DFT results

Formula  Symmetry  System  Functional  Result  experimental value
Sr<sub>8</sub>MnGe  #160  wavelength: 555, thickness: 10  r²SCAN  555 nm reflectivity contrast between light polarizations 1 points  -
KPo<sub>4</sub>Te<sub>3</sub>  #221  -  r2SCAN+rVV10  density 7.41 g/cm^3; energy above the lowest-energy combination of other phases 57 meV/atom; crystal binding energy relative to isolated atoms 2.49 eV per atom; N(E<sub>F</sub>) 0.46 per eV per atom  -
Li3TlF6  Pna21  -  HSE06  calculated min. direct gap 5.34 eV  -
AgCuSiTe<sub>3</sub>  #9  -  r²SCAN  atomic volume 28.0 Å3/atom  -
CuAlGe<sub>2</sub>As<sub>4</sub>  #82  -  r²SCAN  atomic volume 22.1 Å3/atom  -
Ag<sub>2</sub>CdGa<sub>12</sub>Te<sub>20</sub>  #146  -  r2SCAN+rVV10  density 5.65 g/cm^3; energy above the lowest-energy combination of other phases 37 meV/atom; crystal binding energy relative to isolated atoms 3.03 eV per atom  -
Na<sub>2</sub>TaNbO<sub>4</sub>  #187  temperature: 300  Boltzmann equation in r2SCAN  r2SCAN BTE lattice thermal conductivity at 300 K, averaged over x, y and z 31.17 W/(m·K); lowest directional κ<sub>L</sub> at 300 K (r2SCAN) 3.93 W/(m·K); ratio of the largest to the smallest principal lattice thermal conductivity at 300 K calculated with r2SCAN 11.4; mode-averaged phonon linewidth normalized by frequency at 300 K with the r2SCAN meta-GGA 0.9 %; proportion of κ<sub>L</sub> due to wave-like phonon tunnelling at 300 K (Boltzmann equation, r2SCAN) 0.00 %  -
Mn<sub>2</sub>NH  #166  -  r²SCAN  shear modulus G 72 GPa; Young's modulus 167 GPa  -
Ho<sub>2</sub>Al(102) slab  #62  -  r²SCAN  work function Φ 2.90 eV  -
Al2O3  Pnma  -  HSE06  net spin moment 0.00 Bohr magnetons per atom  -
Li<sub>3</sub>YN<sub>2</sub>  #206  -  HSE06  calculated min. direct gap 3.32 eV  -
VO(SO4)  C2  -  r2SCAN+U  density 3.45 g/cm^3; energy above the lowest-energy combination of other phases 22 meV/atom  VO(SO4) (α, P4/n): density = 3.36 g/cm³ (powder, X-ray density)
TlCu3In6SiTe13  R3  -  r2SCAN+rVV10  net spin moment 0.00 Bohr magnetons per atom  -
rhodium monoboride(11-21) slab  #187  -  r²SCAN  work function Φ 4.71 eV  -
Pd<sub>2</sub>CuSn  #123  -  r²SCAN  net spin moment 0.00 Bohr magnetons per atom  -
TlTe3  Im-3m  -  r2SCAN+rVV10, from the Fermi surface  ⟨ħω_p⟩ 7.23 eV  -
strontium scandate  #63  -  DD-RSH-CAM with spin-orbit coupling  calculated band gap E<sub>g</sub> 5.86 eV  -
Ir8ZnAl7  Pm-3m  -  r²SCAN  atomic volume 13.4 Å3/atom  -
ScRh<sub>2</sub>Ga<sub>9</sub>(110) slab  #87  -  r²SCAN  specific surface energy 0.83 J/m2  -
Hf<sub>4</sub>N<sub>3</sub>  #217  -  r²SCAN  atomic volume 13.2 Å3/atom  -
lanthanum phosphide  #194  -  phonons at Γ and the response to a field (r2SCAN)  AMSET input static dielectric constant ε<sub>0</sub> 50.5; effective PO phonon energy ħω_PO 34 meV  -
FeInGa<sub>2</sub>  #14  -  r2SCAN+rVV10  density 7.56 g/cm^3; energy above the lowest-energy combination of other phases 73 meV/atom; crystal binding energy relative to isolated atoms 3.42 eV per atom  -
NiAu2O4  I4/mmm  -  r2SCAN+U  shear modulus G 36 GPa; Young's modulus 98 GPa  -
Bi<sub>2</sub>SeS<sub>2</sub>  #62  -  Boltzmann equation in r2SCAN+rVV10  proportion of κ<sub>L</sub> due to wave-like phonon tunnelling at 300 K (Boltzmann equation, r2SCAN) 14.90 %; average phonon broadening relative to mode frequency at 300 K from the BTE with the r2SCAN functional 3.82 %; r2SCAN BTE lattice thermal conductivity at 300 K, averaged over x, y and z 1.23 W/(m·K)  thermal conductivity = 0.72 W/(m K) (polycrystal, 98% dense, 295 K, less the electrons' part, laser flash)